Calculated properties

crystal  space group  theory  result  experiment
CaIr₂GaP  P4/nmm, #129  r2SCAN  bulk modulus B0 165 GPa  -
SnGe7  P-43m  GW (G0W0 from HSE06)  computed Eg (direct) 0.20 eV; quasiparticle weight at the valence band maximum 0.77; quasi-particle pole strength at the conduction band bottom 0.77  SnGe7 (alloy, Fd-3m): band gap 0.49 eV (film, 4 K, photoluminescence peak)
Ti3CBi  Cmcm  r2SCAN  first-neighbor distance r(Ti–C) 2.13 Å; first-neighbor distance r(Ti–Bi) 2.93 Å  -
NaInF₃  C2/m, #12  r2SCAN  EFG tensor eigenvalue Vzz for Na 0.63 ×10²¹ V/m²; sodium electric field gradient (EFG) asymmetry parameter 0.85; Na quadrupolar coupling constant CQ (absolute value) 1.58 MHz; highest pure quadrupole resonance frequency of sodium 0.880 MHz; EFG tensor eigenvalue Vzz for In -22.8 ×10²¹ V/m²; indium electric field gradient (EFG) asymmetry parameter 0.37  -
TlAgCaF₆  P4₂nm, #102  r2SCAN  formation energy -2.53 eV/atom  -
Tl₂PuSnSe₄  P2/m, #10  r2SCAN+rVV10  EFG tensor eigenvalue Vzz for Sn 1.74 ×10²¹ V/m²; tin electric field gradient (EFG) asymmetry parameter 0.28  -
Ba₃SrGe₂O₈  P3̄m1, #164  HSE06  computed E_gap 5.82 eV  -
FeRh₄Zn₂In  P4/mmm, #123  r2SCAN  maximum ρλ over the transport axes 15.6 ×10⁻¹⁶ Ω m²; transport spin polarization 28 %  -
Y₄Rh₂Pt  R3̄m, #166  r2SCAN  Y 4d PDOS at EF (states/eV/Y atom) 0.44; Rh 4d PDOS at EF (states/eV/Rh atom) 0.18; Pt 5d PDOS at EF (states/eV/Pt atom) 0.068  -
Ba₂Cu₄GaGe₃  P4̄m2, #115  r2SCAN  Ga quadrupolar coupling constant CQ (absolute value) 24.4 MHz; highest pure quadrupole resonance frequency of gallium 12.2 MHz  -
Y₂Te₃  C2/m, #12  r2SCAN+rVV10  n-type DOS effective mass 0.64 m0; conduction band effective density of states Nc at room temperature 1.3e+19 cm^-3; spacing of the two lowest CBs 0.59 eV; hole mass 0.49 m0; density of states effective mass of holes 0.72 m0; VB effective density of states at room temperature 1.5e+19 cm^-3  -
RhPdSn  P6₃/mmc, #194  r2SCAN  average Bader volume of Rh 17.0 Å³; average Bader volume of Pd 16.3 Å³; average Bader volume of Sn 15.5 Å³  -
BaCa2Si6  Immm  r2SCAN  maximum ρλ over the transport axes 63.0 ×10⁻¹⁶ Ω m²  -
VO(S₂O₇)(SO₄)  P1̄, #2  r2SCAN+rVV10  stiffness coefficient c45 -4.2 GPa; stiffness coefficient c46 -2.3 GPa; stiffness coefficient c56 -0.2 GPa  -
Ca₂Cu(PO₄)₂  C2/m, #12  r2SCAN+U  average spin moment ms per Cu site including the moments it induces 1 μ_B  -
LaNiAl11  C2/m  r2SCAN  lightness in the CIE L*a*b* color space 90; a* 1; b* (CIELAB color) 2; C* 2  -